- MgMnO₄Ti (Imma): r2SCAN net magnetic moment μ 0.0 μ_B/atom
- Ag₄Na₃Sb₄ (Immm): r2SCAN+rVV10 net magnetic moment μ 0.0 μ_B/atom
- Bi₃O₁₂SbW₂ (P1): the Bethe-Salpeter equation for an X-ray absorption spectrum (on r2SCAN's bands) (remark: at one of O's 12 sites) σ_abs at the first O K-edge XAS peak (BSE) 2.16 Mb
- CdGaSbTe (R3m): HSE06 theoretical direct gap Eg^dir 0.60 eV
- CuGa₅S₈ (P-42m): r2SCAN V/N 21 A^3/atom
- infinite-layer FeO₂Sr (P4/mmm): r2SCAN theoretical direct gap Eg^dir 1.06 eV
- AlCoPt(0 0 1) (Cmcm): r2SCAN (remark: perhaps lowered by a distortion) surface formation energy 1.7 J/m2
- CrO₄Ta (I4₁md): r2SCAN+U, with HSE06's ε∞ highest zone-centre vibrational frequency including the LO shift 858 cm^-1, Δn(0) 1.02
- Rb3SiS3 (C2/m): HSE06 HSE06 maximum zone-center phonon frequency without the non-analytical term correction 534 cm^-1, HSE06 differential Raman cross section per unit volume of the most intense peak between 150 and 450 cm⁻¹ 102.6 10⁻⁹ per cm and steradian, sum of HSE06 scattering efficiencies of all Raman peaks from 150 to 450 cm⁻¹ excluding longitudinal optical phonons 217.7 10⁻⁹ per cm and steradian, integrated intensity of the strongest Raman peak between 150 and 450 cm⁻¹ relative to the whole spectrum (HSE06) 29 %, wavenumber of the most intense Raman band in the 150–450 cm⁻¹ region at the HSE06 level 335 cm^-1
- LiMgPdSn-type AlCoFeTi(1 1 1), without spin polarization: r2SCAN (remark: may be polar) surface formation energy 3.4 J/m2
- B₆Sc (Pm-3m): r2SCAN TD-DFT optical penetration depth δp at λ = 30.4 nm 12.6 nm, TD-DFT optical penetration depth δp at λ = 58.4 nm 11.6 nm, TDDFT reflectance at 30.4 nm 3.43 %, TDDFT reflectance at 58.4 nm 14.4 %
- Bi₂NiO₆ (P4₂/mnm): r2SCAN+U mean free path at which the normalized cumulative κph reaches 0.5 at 300 K in r²SCAN+U BTE calculations 53.0 nm, Γ_4ph/Γ_total of heat-carrying phonons at 300 K (r2SCAN+U, BTE) 7.5 %
- LSO (Lu₂O₅Si): r2SCAN V/N 13 A^3/atom; vs observed: volume = 12.86 Å³/atom (293 K, diffraction)
- Re2C (P63/mmc): r2SCAN net magnetic moment μ 0.0 μ_B/atom
- BaSn3S4 (Pm), (110) surface: r2SCAN+rVV10 (remark: perhaps lowered by a distortion) surface formation energy 0.4 J/m2
- LiNi₂Y₆(1 1 0) (Immm): r2SCAN vacuum work function 3.0 eV